Calculations on TiV2NbO8 [Pmmm] (at 5 gigapascals) with PBEsol yield a cell length a of 2.911 Å, a b-axis lattice constant of 6.464 Å, a unit-cell edge length c of 6.516 Å, a mass density of 5.020 g cm⁻³, an average nearest-neighbour interatomic distance of 1.941 Å and a minimum distance from V to its nearest neighbors of 1.936 Å.
Calculations on SrMg3Ni2O6 [Cm] with PBE+U yield a cell length a of 13.63 Å, a b-axis lattice constant of 3.111 Å, a unit-cell edge length c of 6.329 Å and a β angle of the conventional unit cell of 103.6 degrees.
With PBEsol, we obtain for TaNbP2 [Pc] a cell length a of 4.688 Å, a b-axis lattice constant of 4.688 Å, a unit-cell edge length c of 6.111 Å, a mass density of 8.991 g cm⁻³, an average nearest-neighbour interatomic distance of 2.513 Å and a β angle of the conventional unit cell of 112.6 degrees.
Calculations on InGa3N2As2 [Pm] (at 12 GPa) with PBE yield a cell length a of 5.979 Å, a b-axis lattice constant of 3.555 Å, a unit-cell edge length c of 6.213 Å, a mass density of 6.311 g cm⁻³, an average nearest-neighbour interatomic distance of 2.065 Å and a minimum distance from As to its nearest neighbors of 2.315 Å.
With PBEsol, we obtain for ScZnAlC2 [P-4m2] (at 3 gigapascals) a cell length a of 3.623 Å, a unit-cell edge length c of 4.901 Å, a mass density of 4.166 g cm⁻³, an average nearest-neighbour interatomic distance of 2.183 Å, a minimum distance from Zn to its nearest neighbors of 2.181 Å and a maximum distance from Zn to its first-shell neighbors of 2.562 Å.
With PBE, we obtain for NaBiH6 [R-3] (+0.75% (0001) biaxial strain) (remark: doubtful) a cell length a of 5.123 Å and a unit-cell edge length c of 14.83 Å.
With PBEsol, we obtain for HfTaMoSi6 [P2] a cell length a of 4.751 Å, a b-axis lattice constant of 6.567 Å, a unit-cell edge length c of 4.774 Å, a mass density of 7.993 g cm⁻³, an average nearest-neighbour interatomic distance of 2.554 Å and a β angle of the conventional unit cell of 119.5 degrees.
As measured, unstrained BaPb2C2O6F2 (R-3m) has a = 5.186, c = 23.488 Å (293 K, diffraction). With rev-vdW-DF2, we obtain for BaPb2C2O6F2 [R-3m] (-2.25% biaxial strain in the (10-10) plane) a cell length a of 5.245 Å, a unit-cell edge length c of 22.71 Å, a mass density of 6.676 g cm⁻³, an average nearest-neighbour interatomic distance of 1.707 Å, a minimum distance from C to its nearest neighbors of 1.296 Å and a maximum distance from C to its first-shell neighbors of 1.302 Å.
With PBEsol, we obtain for TiTaGe2Si2 [C2] a cell length a of 4.869 Å, a b-axis lattice constant of 8.417 Å, a unit-cell edge length c of 4.978 Å, a mass density of 8.025 g cm⁻³, an average nearest-neighbour interatomic distance of 2.573 Å and a β angle of the conventional unit cell of 119.2 degrees.
With PBE, we obtain for NiPtAsI [P3m1] (at 6 gigapascals) a cell length a of 3.776 Å, a unit-cell edge length c of 6.073 Å, a mass density of 10.09 g cm⁻³, an average nearest-neighbour interatomic distance of 2.543 Å, a minimum distance from I to its nearest neighbors of 2.657 Å and a maximum distance from I to its first-shell neighbors of 2.657 Å.
In experiments on LiNbO2 (P63/mmc), a = 2.921, c = 10.459 Å (diffraction). Calculations on LiNbO2 [P63/mmc] with PBE yield a cell length a of 2.919 Å, a unit-cell edge length c of 10.52 Å, a mass density of 5.640 g cm⁻³, an average nearest-neighbour interatomic distance of 2.134 Å, a minimum distance from Li to its nearest neighbors of 2.129 Å and a maximum distance from Li to its first-shell neighbors of 2.129 Å.
Calculations on WGeSi [Amm2] with PBE yield a cell length a of 9.308 Å, a b-axis lattice constant of 4.651 Å, a unit-cell edge length c of 8.069 Å, a mass density of 10.82 g cm⁻³ and an average nearest-neighbour interatomic distance of 2.638 Å.
Experimentally, SiSe2 (Ibam) has a = 6.003 Å (quoted from Pearson's Handbook, on the paper's own axes). Experimentally, unstrained SiSe2 (Ibam) has a density of 3.65 g/cm³. Calculations on orthorhombic silicon diselenide (+3% (100) biaxial strain) with r²SCAN+D3(BJ) yield a cell length a of 5.835 Å, a unit-cell edge length c of 6.014 Å, a mass density of 3.536 g cm⁻³, an average nearest-neighbour interatomic distance of 2.293 Å, a minimum distance from Si to its nearest neighbors of 2.293 Å and a maximum distance from Si to its first-shell neighbors of 2.293 Å.
With PBEsol, we obtain for Ni3Zn3GaSb [Amm2] (+1.2% (001) biaxial strain) a cell length a of 4.276 Å, a b-axis lattice constant of 5.482 Å, a unit-cell edge length c of 9.285 Å, a mass density of 8.602 g cm⁻³, an average nearest-neighbour interatomic distance of 2.517 Å and a minimum distance from Ga to its nearest neighbors of 2.491 Å.
Calculations on ZrTiCu2 [Amm2] (+0.8% (100) biaxial strain) with PBEsol yield a cell length a of 4.002 Å, a b-axis lattice constant of 3.047 Å, a unit-cell edge length c of 10.29 Å, a mass density of 7.046 g cm⁻³, an average nearest-neighbour interatomic distance of 2.565 Å and a minimum distance from Zr to its nearest neighbors of 2.697 Å.
Calculations on TlGaSeTe [P4mm] with PBEsol yield a cell length a of 3.413 Å, a unit-cell edge length c of 8.701 Å, a mass density of 7.877 g cm⁻³, an average nearest-neighbour interatomic distance of 3.048 Å, a minimum distance from Se to its nearest neighbors of 2.683 Å and a maximum distance from Se to its first-shell neighbors of 2.683 Å.